Computed values

HSE predicts that monoclinic La<sub>2</sub>Ti<sub>2</sub>Si<sub>2</sub>O<sub>11</sub> [C2/m] has a calculated band gap of 3.22 eV.
r2SCAN+rVV10 predicts that orthorhombic HgCd<sub>2</sub>TeSe<sub>2</sub> [Cmc2<sub>1</sub>] has a crystallographic density D<sub>x</sub> of 6.46 g/cm3, an E<sub>hull</sub> (compound itself excluded from the hull) of 35 meV per atom and a cohesive energy of 2.39 eV atom⁻¹.
rev-vdW-DF2 gives 2H-VSe<sub>2</sub> a ΔE<sub>f</sub> of -0.72 eV atom⁻¹.
r²SCAN gives tetragonal CaZr<sub>2</sub>ON<sub>2</sub> [I4/mmm] a ΔE<sub>f</sub> of -2.27 eV atom⁻¹.
r²SCAN gives rhombohedral Pr<sub>3</sub>SbSe<sub>3</sub> [R3c] a ΔE<sub>f</sub> of -1.96 eV atom⁻¹.
the study of adsorption in HSE06 (starting from r2SCAN's structures) predicts that the (001) surface of Ni2Sn [P4/nmm] has a HSE06 ΔE<sub>ads</sub>(H) of 0.14 eV, an E<sub>ads</sub> of CO (HSE06) of -1.18 eV and a ΔE<sub>ads</sub>(H) − ΔE<sub>ads</sub>(CO) (HSE06) of 1.33 eV.
HSE gives trigonal Cu<sub>2</sub>GaAlO<sub>4</sub> [P-3m1] a total magnetic moment per atom of 0.00 μB per atom.
r²SCAN gives monoclinic Sr<sub>3</sub>Ge<sub>2</sub>Sb<sub>4</sub> [P2<sub>1</sub>/c] an E<sub>hull</sub> (compound itself excluded from the hull) of 30 meV per atom.
In the lab, CaGe2O5 (P1) shows a volume of 11.28 Å³/atom (diffraction). r²SCAN predicts that orthorhombic CaGe<sub>2</sub>O<sub>5</sub> [Pbca] has a V/N of 10.9 Å³ per atom.
r²SCAN gives orthorhombic RuSbAs [P2<sub>1</sub>2<sub>1</sub>2<sub>1</sub>] a K<sub>0</sub> of 141 GPa.
r²SCAN gives tetragonal Fe<sub>3</sub>RuPd<sub>12</sub> [P4/mmm] a crystallographic density D<sub>x</sub> of 11.03 g/cm3, an E<sub>hull</sub> (compound itself excluded from the hull) of 58 meV per atom, a cohesive energy of 4.42 eV atom⁻¹ and an electronic DOS g(E<sub>F</sub>) of 0.49 per eV per atom.
r²SCAN predicts that YRu2B2 [Fddd] has a ΔE<sub>f</sub> of -0.62 eV atom⁻¹.
r²SCAN predicts that the (10-11) surface plane of rhombohedral KNbO<sub>2</sub> [R-3m] has a surface energy of 0.30 J/m².
r²SCAN gives the (100) surface plane of cubic Sc<sub>3</sub>Al<sub>5</sub>O<sub>12</sub> [Ia-3d] (remark: may be polar) a surface energy of 2.57 J/m².
r²SCAN gives the (100) surface of Ti8OsSi15O48 [P1] (remark: may be polar) a surface energy of 0.68 J/m².
HSE predicts that triclinic Te<sub>24</sub>O<sub>49</sub> [P1] has a calculated band gap of 3.99 eV.
r²SCAN predicts that monoclinic Eu<sub>2</sub>Hf<sub>7</sub>N<sub>11</sub> [C2/m] has a ΔE<sub>f</sub> of -1.84 eV atom⁻¹.
r2SCAN+rVV10 predicts that trigonal Bi<sub>2</sub>SF<sub>4</sub> [P-3m1] has a ΔE<sub>f</sub> of -1.81 eV atom⁻¹.
a search for hops corrected in HSE06 (with a learned potential, which alone relaxed some or all structures) predicts that cubic LaPaO<sub>4</sub> [Fd-3m] (ion: O, by: vacancy, directions: 3) has an O vacancy migration barrier for 3D diffusion (HSE06) of 2.44 eV.
HSE06, as a correction to r2SCAN+rVV10 predicts that the (0001) surface plane of ilmenite-type LiAsO<sub>3</sub> (atoms: as cut, against: InP) has a HSE06 ionization potential of 6.24 eV and a HSE06 electron affinity of 0.37 eV.
r²SCAN gives the (0001) surface plane of C14 ZrAl<sub>2</sub> [P6<sub>3</sub>/mmc] a surface energy of 1.67 J/m².
HSE gives Na3AgMg4(PO4)4·4H2O [P1] a calculated band gap of 5.06 eV.
an optimally tuned hybrid (PBE-based, with a spin-orbit correction) predicts that hexagonal YV<sub>7</sub>O<sub>19</sub> [P6<sub>3</sub>mc] has an offset of the lowest direct gap above the band gap, calculated with the optimally tuned hybrid of 0.00 eV.
r2SCAN, harmonic gives hexagonal Hf<sub>5</sub>Si<sub>3</sub> [P6<sub>3</sub>/mcm] a min. optical phonon freq. at Γ (DFT-r2SCAN, neg. if imag.) of 79 cm⁻¹, a frequency of the top phonon branch at Γ at the r2SCAN level, ignoring LO-TO splitting of 376 cm⁻¹, a softest cell-doubling zone-boundary phonon in r2SCAN (imaginary frequencies given as negative) of 57 cm⁻¹, a r2SCAN imaginary soft-mode frequency (most negative value, 0 if none) of 0 cm⁻¹, a r²SCAN maximum phonon frequency ω<sub>max</sub> of 378 cm⁻¹ and a r2SCAN phonon frequency averaged over all modes of 194 cm⁻¹.
r²SCAN gives monoclinic AgBi<sub>2</sub>Te<sub>4</sub> [C2/m] a V/N of 32.8 Å³ per atom.
r²SCAN predicts that the (101) surface of ZrMnFe [Imma] has a surface energy of 2.06 J/m².
r2SCAN+rVV10 gives monoclinic Cs<sub>3</sub>Ga<sub>2</sub>BTe<sub>2</sub>S<sub>4</sub> [C2/c] a crystallographic density D<sub>x</sub> of 3.49 g/cm3, an E<sub>hull</sub> (compound itself excluded from the hull) of 85 meV per atom and a cohesive energy of 3.67 eV atom⁻¹.
r²SCAN gives orthorhombic CoPt<sub>8</sub> [Immm] a crystallographic density D<sub>x</sub> of 19.96 g/cm3, an E<sub>hull</sub> (compound itself excluded from the hull) of 10 meV per atom, a cohesive energy of 5.64 eV atom⁻¹ and an electronic DOS g(E<sub>F</sub>) of 1.08 per eV per atom.
r²SCAN predicts that the (11-23) surface plane of hexagonal Ti<sub>2</sub>Mo<sub>3</sub>N<sub>6</sub> [P6<sub>3</sub>/mcm] has a surface energy of 1.77 J/m².
HSE gives hexagonal SrAs<sub>2</sub>O<sub>6</sub> [P6<sub>3</sub>/mcm] a total magnetic moment per atom of 0.00 μB per atom.
r²SCAN gives Cs2Ba3Mo3Re2O20 [Cc] a crystallographic density D<sub>x</sub> of 5.04 g/cm3, an E<sub>hull</sub> (compound itself excluded from the hull) of 21 meV per atom and a cohesive energy of 5.67 eV atom⁻¹.
r²SCAN predicts that tetragonal AgCu<sub>2</sub>NbSe<sub>4</sub> [P-42m] has a total magnetic moment per atom of 0.00 μB per atom.